Crystal  Symmetry  Case  Method  Remark  Result  measured
WNb₅Al₂ intermetallic  P4̄m2, #115  at the lattice parameters of WMo₅Al₂  HSEsol  -  calculated band gap 0.00 eV  -
Zn3Al2Se6  R3  -  r2SCAN  -  calculated smallest direct gap 2.392 eV  -
α-PbO2-type germanium(IV) oxide  -  -1% (010) biaxial strain  HSE06  -  lattice constant a 4.264 Å; lattice constant b 5.359 Å; lattice constant c 4.713 Å; density 6.452 g/cm³; mean distance to the nearest neighbour 1.855 Å; shortest distance from Ge to its first shell of neighbours 1.855 Å  unstrained GeO2 (amorphous, vitreous): density = 3.637 g/cm³ (298 K)
copper oxide (Cu₃O₂)  R3̄m, #166  -  PBEsol  -  volume 12.3 Å³ per atom  -
caesium uranyl chloride  C2/m, #12  +1.5% (001) biaxial strain  LDA+U  doubtful  mean electron mass 8.35 electron masses  -
TlPbGeO3F  P-6m2  at 10 GPa  PBEsol  -  volume 16.8 Å³ per atom  -
Sr2Zn3Al5  P-4m2  -  r2SCAN  -  energy of formation -0.28 eV per atom  -
Mo₂Ag₂NiAl₃ intermetallic  P4mm, #99  -  SCAN  doubtful: it includes the strain energy of another functional's geometry  energy of formation 0.06 eV per atom  -
ordered Sr₀.₅Ca₀.₅F₂  P4/mmm, #123  -  HSE06  doubtful  hole mass (harmonic mean over directions) 3.193 m_e  -
hafnium titanium niobium nitride (Hf₄TiNbN₆)  P3m1, #156  applied [0001]–[11̄00] shear of +1.8%  LDA  -  calculated band gap 0.00 eV  -
nickel tungsten antimonide (NiWSb₂)  P6₃/mmc, #194  -  PBEsol  -  density of states within about 0.2 eV of the Fermi level 0.419 states/eV per atom; shear modulus (Hill average) 65.94 GPa; Young's modulus (Hill average) 171.8 GPa; elastic constant C11 190.6 GPa; elastic constant C12 102.2 GPa; elastic constant C13 126.3 GPa  -
ordered In₀.₂Ga₀.₈P  Cm, #8  -  PBEsol  doubtful  mean electron mass 0.30 electron masses  -
C₃HClS₃  P2₁/c, #14  -  rVV10  -  volume 17.6 Å³ per atom  volume = 18.71 Å³/atom (295 K, diffraction)
Rb₂Na₂Li₂SbP  Pm, #6  -  HSE06  -  onset of strong absorption (10 per μm) 2.305 eV; reflectance at 589 nm 27.13 %; refractive index at 589 nm 3.149; extinction coefficient at 589 nm 0.267; refractive index at 193 nm 0.896; extinction coefficient at 193 nm 1.162  -
C8H6Br2N2  Pca21  -  HSE06+D3  -  volume 12.4 Å³ per atom  -
tungsten cobalt nickel germanide (WCoNi₂Ge₂)  P4mm, #99  at the lattice parameters of WPdNi₂Ge₂  PBEsol+DMFT  -  largest lasting moment of a d shell in the paramagnet 0.895 μB; largest instantaneous moment of a d shell 1.603 μB; mass enhancement of the quasiparticles 1.817  -
MgSr intermetallic  Pm3̄m, #221  -  MACE-MPA-0 (machine-learned potential)  -  bulk modulus 20 GPa  -
RuCoAl₂ intermetallic  P4/mmm, #123  -  PBEsol  -  calculated band gap 0.00 eV  -
Sc₄HfCd₅ intermetallic  P4/mmm, #123  -  r2SCAN  -  energy of formation -0.26 eV per atom  -
barium lead telluride (Ba₂PbTe₃)  P3̄m1, #164  -  mBEEF  -  energy of formation -1.49 eV per atom  -
Li₂CdGeSe₂Te₂  Ama2, #40  -  PET-OMAD-S+D3(BJ) (machine-learned potential)  -  volume 25.9 Å³ per atom  -
Ni5Al3  P3m1  no spin  optPBE-vdW  -  density of states within about 0.4 eV of the Fermi level 1.306 states/eV per atom; energy relative to the ferromagnetic start 13.86 meV per Ni atom  -
Rb₂Ga₂As₂O  C2/m, #12  -  HSE06  -  calculated smallest direct gap 1.896 eV; median energy of the optical transitions 5.272 eV  -
TiSi₄C₅  R3m, #160  +2% uniaxial strain parallel to [11̄00]  GFN1-xTB (tight binding)  -  calculated smallest direct gap 0.853 eV  -